Calculated properties

| Formula | Space group | System | Functional | Cell volume per atom [Å3/atom] | observed |
|---|---|---|---|---|---|
| Hg5Se4Te | R3m | +3% biaxial strain in the (0001) plane | AM05 | 32 | - |
| RbBeSb | P63/mmc | - | DFT-PBEsol | 29 | - |
| stibnite antimony sulfide | - | -0.75% uniaxial strain along [001] | rev-vdW-DF2 | 24 | unstrained Sb2S3 (Pnma): volume 24.37 Å³/atom (diffraction) |
| Zn2SbPO6 | Cmcm | - | PET-OMat-S (machine-learned potential) | 13 | - |
| Ag4TiTe4 | I-42m | - | PET-OMat-S (machine-learned potential) | 30 | - |
| Sc2Pd3Ag | P4mm | - | SevenNet-0 (machine-learned potential) | 17 | - |
| Ir4Hg3Si | I4/mmm | - | DFT-HSE06 | 16 | - |
| Ca3La6BC2Sn3 | C2/m | - | MACE-MPA-0 (machine-learned potential) | 28 | - |
| CsNiIrCl6 | P312 | - | SevenNet-l3i5+D3(BJ) (machine-learned potential) | 28 | - |
| barium zincate | P3121 | +2% uniaxial strain along [0001] | MACE-MPA-0 (machine-learned potential) | 18 | unstrained BaZnO2 (P3121): volume 17.00 Å³/atom (diffraction) |
| chalcopyrite CuGaS2 | I-42d | - | DFT (LDA) | 18 | volume 18.75 Å³/atom (diffraction) |
| UGe3 | Pm-3m | - | HISS | 18 | volume 18.60 Å³/atom (diffraction) |
| rubidium hexafluororuthenate(V) | R-3m | - | DFT-HSE06 | 17 | - |
| FeCo2Pt4Ni | P2/m | +0.5% biaxial strain in the (100) plane | PET-OMat-S (machine-learned potential) | 14 | - |
| C5H9NO6S | P-1 | - | HSE06+D3 | 10 | volume 10.08 Å³/atom (295 K, diffraction) |
| RuPt4Ni3 | I4/mmm | - | r²SCAN+rVV10 | 13 | - |
| Co2Ni2Cu3 | Imm2 | at 4 GPa | DFT-PBEsol | 11 | - |
| LiAu2F6 | P321 | - | DFT-r2SCAN | 14 | - |
| Nb2ReS6 | Cm | - | vdW-DF3-opt2 | 18 | - |
| AuHg4 | I4/m | - | DFT-HSE06 | 24 | - |
| orthorhombic SrCuO2 | - | at 10 GPa | DFT-PBEsol | 13 | - |
| Ba6NiZn | P-31c | - | DFT-PBEsol | 47 | - |
| TaCu5 | P-62m | - | DFT-PBEsol | 12 | - |
| cristobalite-type PNO | I212121 | - | DFT-HSE06 | 13 | - |